* AgCNO (No. 63), zinc replacing silver, 8.33% Zn: HSE06+D3(BJ) calculated maximum gap around the Fermi energy 2.648 eV, calculated energy gap between occupied and unoccupied states 0.000 eV; vs experiment: undoped AgCNO (Cmcm): optical gap 4.0 eV (optical)
* Al4AsBiP2 (No. 82): PBEsol vL (polycrystal) 5.454 km s⁻¹, isotropic aggregate VS 3.043 km s⁻¹, θD from elastic constants 352.4 K
* GaAl5P3As3 (Pm), neutral Ga-on-As antisite (site 3 of 3), 24-atom cell, from the pure elements: LDA (remark: doubtful: it includes the strain energy of another functional's geometry) energy of formation 2.9 eV
* B2CrW (No. 109), (110) slab, 4.3 Å film: HISS work function 4.7 eV
* AlCuSTe (No. 24): HSE06 calculated maximum gap around the Fermi energy 1.852 eV, calculated energy gap between occupied and unoccupied states 1.852 eV
* Sc3HfSn2C2 (P3m1), (11-20) surface, 5.0 Å film: HISS (remark: doubtful: it includes the strain energy of another functional's geometry) γ_surf 1.8 J/m2
* TaTi3C4 (Pm-3m), neutral Ta vacancy, 32-atom cell, from the pure elements: HSE06 (remark: doubtful: it includes the strain energy of another functional's geometry) energy of formation 8.9 eV
* modified spinel Mg2O4Si, molybdenum replacing magnesium (site 2 of 3), 1 in 16: PBEsol (remark: doubtful: differences from other cells or methods may come from unequal k-meshes, smearings or other settings) maximum atom-resolved spin moment 1.207 Bohr magnetons
* AgInGa2 (P4/mmm), neutral In-on-Ag antisite, 32-atom cell, from the pure elements: r2SCAN+D3(BJ) energy of formation 0.1 eV
* AlAsGa3NP2 (No. 6): LDA E_form -0.3 eV/atom
* hexagonal GaTe, chlorine replacing gallium, 1 in 16: LDA electronic density of states near the Fermi level (within about 0.4 eV) 0.201 states/eV per atom
* cubic Al3Ti, indium replacing aluminum, 1 in 24: PBEsol electronic density of states near the Fermi level (within about 0.4 eV) 0.564 states/eV per atom
* AuFeZn (No. 129), (001) slab, 9.5 Å film: WC net spin moment 0.8 Bohr magnetons per atom
* Cu2MoSe4 (No. 111): rev-vdW-DF2 cell volume per atom 24 Å³/atom
* Ba3Ge2In4 (No. 12): PET-OMat-S (machine-learned potential) lowest zone-centre optic mode frequency (negative when imaginary) 28.22 cm^-1
* MnCoNi2 (P4/mmm), V substituting for Mn, 1 in 8: r2SCAN+rVV10 (remark: doubtful) electronic density of states near the Fermi level (within about 0.4 eV) 0.640 states/eV per atom, spin polarisation near the Fermi level -36.56 %, total magnetization of the cell 46.9 Bohr magnetons, maximum atom-resolved spin moment 3.596 Bohr magnetons